{"compound": "GaBiSeTe2", "system": "2D sheet", "method": "DFT-LDA", "ionization potential [eV]": 5.28}
{"compound": "Li6Hf2O7", "space_group": "C2/c", "system": "-3% biaxial strain in the (001) plane", "method": "PET-OMat-S (machine-learned potential)", "energy relative to the unstrained cell [meV/atom]": 16.75, "mean in-plane stress, positive in tension [GPa]": -8.876}
{"compound": "GaIn3S4", "space_group": "Pm, #6", "method": "r²SCAN+D3(BJ)", "volume [Å³/atom]": 25.0}
{"compound": "TiSnBa2O6", "space_group": "Fm-3m, #225", "system": "-2% biaxial strain parallel to (001)", "method": "PET-OMat-S+D3(BJ) (machine-learned potential)", "lowest optical phonon at the zone centre (negative if imaginary) [cm⁻¹]": 108.3}
{"compound": "diamond-cubic Ge", "space_group": "Fd-3m", "method": "DFT (PBE)", "bulk modulus [GPa]": 59, "experiment": "bulk modulus = 74.9 GPa (298 K)"}
{"compound": "GeSb2Se2Te2", "system": "2D sheet, biaxially strained in plane by -0.75%", "method": "RPBE", "computed band gap [eV]": 0.55}
{"compound": "AlGaInLuO6", "space_group": "Cm, #8", "system": "ε_[010] = -1.2%, uniaxial", "method": "DFT (PBEsol)", "electron effective mass [m_e]": 0.28}
{"compound": "CrSr2SO6", "space_group": "I4/m, #87", "method": "r2SCAN meta-GGA", "largest spin moment on one atom [μB]": 3.650}
{"compound": "TaSe2", "system": "2D sheet", "method": "DFT (PBE)", "mean distance to the nearest neighbour [Å]": 2.612, "height between the outermost atoms [Å]": 3.354, "lattice constant a [Å]": 3.470, "mean distance from the Ta site to its 6 nearest neighbours [Å]": 2.612}
{"compound": "FeB-type MnB", "space_group": "Pnma", "system": "at 4.5 GPa", "method": "r2SCAN meta-GGA", "magnetic moment [μB/atom]": 1.01, "experiment": "MnB (Pnma) at ambient pressure: saturation moment per atom = 0.96 μB"}
{"compound": "Nb2CN", "space_group": "P3m1, #156", "method": "DFT (PBEsol)", "volume [Å³/atom]": 13.3}
{"compound": "51R-SiC", "space_group": "R3m, #160", "system": "+1% biaxial strain parallel to (0001)", "method": "r2SCAN meta-GGA", "energy relative to the unstrained cell [meV/atom]": 3.869, "mean in-plane stress, positive in tension [GPa]": 5.996}
{"compound": "PbMg3F8", "space_group": "Cmmm, #65", "method": "HSE06@PBE", "computed smallest direct gap [eV]": 5.037}
{"compound": "RuCoNi", "space_group": "I4mm", "method": "DFT (PBE)", "remark": "doubtful", "magnetic moment [μB/atom]": 0.42}
{"compound": "YPtZn", "space_group": "I4mm", "system": "+2.25% shear strain between [001] and [100]", "method": "DFT (PBEsol)", "density of states within about 0.2 eV of the Fermi level [states/eV per atom]": 0.447, "mean Fermi velocity [10⁵ m/s]": 5.195, "energy relative to the unstrained cell [meV/atom]": 0.904, "shear stress [GPa]": 0.689}
{"compound": "Si4C3Ge", "space_group": "R3m, #160", "method": "r²SCAN+rVV10", "remark": "doubtful: it includes the strain energy of another functional's geometry", "formation energy [eV/atom]": 0.02}
{"compound": "GeSiO4", "space_group": "P321, #150", "system": "ε_[0001] = +1%, uniaxial", "method": "PET-MAD-S 1.6+D3(BJ) (machine-learned potential)", "volume [Å³/atom]": 16.3}
{"compound": "Pt5Fe", "space_group": "P-3m1, #164", "method": "DFT (PBE)", "magnetic moment [μB/atom]": 0.61}
{"compound": "Sn5Si3", "space_group": "P3m1, #156", "method": "r2SCAN meta-GGA", "density [g/cm³]": 4.834, "mean distance to the nearest neighbour [Å]": 2.605, "lattice constant a [Å]": 4.330, "lattice constant c [Å]": 28.68, "mean distance from the Sn site to its 4 nearest neighbours [Å]": 2.728}
{"compound": "Sn2SiGe3", "space_group": "P3m1, #156", "method": "r2SCAN meta-GGA", "volume [Å³/atom]": 26.2}
{"compound": "Co2GdSi2", "space_group": "I4/mmm, #139", "system": "uniaxially strained by +2.4% along [001], zero transverse strain", "method": "DFT (PBE)", "magnetic moment [μB/atom]": 1.42}
{"compound": "C-type Lu2Si2O7", "method": "r2SCAN meta-GGA", "volume [Å³/atom]": 12.5, "experiment": "volume = 12.51 Å³/atom (293 K, diffraction)"}
{"compound": "MnS2", "space_group": "Pnma, #62", "system": "+1.6% biaxial strain parallel to (001)", "method": "DFT (PBEsol)", "lattice constant a [Å]": 11.63, "lattice constant b [Å]": 3.314, "lattice constant c [Å]": 4.948, "density [g/cm³]": 4.146, "mean distance to the nearest neighbour [Å]": 2.262, "shortest distance from S to its first shell of neighbours [Å]": 2.238, "experiment": "unstrained MnS2 (Pa-3): density = 3.463 g/cm³ (specific gravity relative to water)"}
{"compound": "Ge3S2Se", "space_group": "P-3m1, #164", "method": "AM05", "bulk modulus [GPa]": 65}
{"compound": "willemite-II Si3N4", "space_group": "I-43d, #220", "method": "DFT (PBEsol)", "lattice constant a [Å]": 6.457, "density [g/cm³]": 3.461, "mean distance to the nearest neighbour [Å]": 1.748, "shortest distance from Si to another atom [Å]": 1.748, "experiment": "Si3N4 (phase not stated): density = 3.2 g/cm³ (fiber)"}
{"compound": "ecandrewsite (TiZnO3)", "method": "DFT (PBEsol)", "remark": "doubtful", "electron effective mass [m_e]": 3.26}
{"compound": "Sn2GeSi", "space_group": "P-4m2, #115", "system": "under an applied pressure of 4.5 GPa", "method": "DFT-LDA", "volume [Å³/atom]": 24.9}
{"compound": "SnIn2Ag2", "space_group": "Cm, #8", "system": "-1% biaxial strain parallel to (100)", "method": "DFT (PBEsol)", "longest distance from In to its first shell of neighbours [Å]": 3.595, "strain normal to the (100) plane [%]": 2.026}
{"compound": "SnHf2O6", "space_group": "P-3m1, #164", "method": "DFT (PBEsol)", "volume [Å³/atom]": 10.8}
{"compound": "VTiO4", "space_group": "Cmmm, #65", "system": "-1.2% biaxial strain parallel to (100)", "method": "DFT (PBEsol)", "density of states within about 0.2 eV of the Fermi level [states/eV per atom]": 0.446, "spin polarisation near the Fermi level [%]": 95.09, "largest spin moment on one atom [μB]": 0.909, "energy relative to the unstrained cell [meV/atom]": 5.939, "mean in-plane stress, positive in tension [GPa]": -7.686}
{"compound": "Ga3InSe4", "space_group": "P3m1, #156", "system": "ε_[11-20] = +2.4%, uniaxial", "method": "PBE+D3(BJ)", "mean transverse strain [%]": -0.612}
{"compound": "BaTeSe", "space_group": "Fmmm, #69", "system": "+1% biaxial strain parallel to (010)", "method": "DFT (PBEsol)", "volume [Å³/atom]": 34.7}